First-principles data

ordered In₀.₆Al₀.₄P₀.₆Sb₀.₄ [R3m], at the lattice parameters of In₃Al₂As₃Sb₂ by HISS => calculated smallest direct gap 0.347 eV
InAl4P5 [R3m], at 1.5 GPa by PBEsol+D3 => calculated smallest direct gap 2.011 eV
Li₅H₄F [C2/m] by HISS => calculated smallest direct gap 5.951 eV
NaAg₄Br₅ [I4/mmm] by vdW-DF-C09 => calculated smallest direct gap 2.234 eV
Sr₂PbO₄ [P2₁/m] by revPBE0 => calculated smallest direct gap 3.974 eV; vs experiment: Sr2PbO4 (orthorhombic Pbam): band gap 1.75 eV (powder, 300 K, UV-Vis diffuse reflectance)
Ga₆PAs₅ [C222] by HSE06 => calculated smallest direct gap 1.588 eV
RbZnSbI6 [P312] by SCAN => calculated smallest direct gap 2.550 eV
Ca₂TiO₄ [Pbam] by PBEsol => calculated smallest direct gap 2.688 eV
InGa₄BAs₆ [P3m1] by HSE06 => calculated smallest direct gap 0.178 eV
ordered CsCdBr₀.₅Cl₂.₅ [Cm], at the lattice parameters of Cs₂Pb₂BrCl₅ by HSE06 => calculated smallest direct gap 3.754 eV
ordered In₀.₅Al₀.₅P [P3m1], uniaxial strain ε = -0.75% along [0001] by M08-SO => calculated smallest direct gap 4.301 eV; vs experiment: In0.5Al0.5P (alloy, F-43m): smallest direct gap 2.69 eV (film, 5 K)
alpha-KrF₂ [I4/mmm], at a pressure of 8 GPa by TM => calculated smallest direct gap 3.476 eV
Pb₄HgS₂Se₃ [R3m] by HSE06 => calculated smallest direct gap 1.350 eV
Ba₂AgCuTe₂F₂ [P4̄m2] by HSE06 => calculated smallest direct gap 2.404 eV
ordered In₀.₅Al₀.₅P₀.₂₅As₀.₇₅ [P3m1], +2.4% (101̄0) biaxial strain, out-of-plane dimension fixed by GLLB-SC => calculated smallest direct gap 1.076 eV
InPbI2Br [Cm], on the lattice of InSnI2Br by B1WC => calculated smallest direct gap 2.278 eV